Task: estimate the rigid-ion Morse (force field) result for thortveitite-type Ge₂O₇Sc₂ (under biaxial strain of -3% in the (100) plane).
Answer: atomic volume 12.2 A^3/atom

Task: estimate the LAK result for Pd2InGa [P4/mmm].
Answer: atomic volume 17.2 A^3/atom

Task: estimate the PET-MAD-S 1.6 (machine-learned potential) result for rhombohedral As₂Ga₂In₅P₅ [R3m].
Answer: atomic volume 24.9 A^3/atom

Q: What does rev-vdW-DF2 give for L1₁-ordered CuPt (pressure: 6 GPa)?
A: The atomic volume is 13.6 A^3/atom.

Task: estimate the rVV10 result for monoclinic Br₄Hf₃N₄Ti [Pm].
Answer: atomic volume 18.3 A^3/atom

Q: What does r2SCAN give for AlB2-type B₂Zr?
A: The atomic volume is 10.3 A^3/atom.
When it is measured, the volume is 10.18 Å³/atom (diffraction).

Q: What does PBEsol give for orthorhombic InMn₂P₂ [Cmmm] (remark: not the ground state)?
A: The atomic volume is 16.4 A^3/atom.

Task: estimate the r2SCAN+rVV10 result for CoBiS [Pmn21].
Answer: atomic volume 18.0 A^3/atom

Task: estimate the MS1 result for tetragonal Cd₂SeTe [I-42d] (pressure: 1 GPa).
Answer: atomic volume 31.3 A^3/atom

Task: estimate the PET-OMat-S (machine-learned potential) result for orthorhombic AgSSb [Pmn2₁].
Answer: atomic volume 23.7 A^3/atom

Task: estimate the PBEsol result for rhombohedral As₄Ga₂In₅Sb₃ [R3m] (uniaxially strained by -3.6% along [0001]).
Answer: atomic volume 28.7 A^3/atom

Q: What does PBEsol give for monoclinic Ge₄HfLu [Pm]?
A: The atomic volume is 18.2 A^3/atom.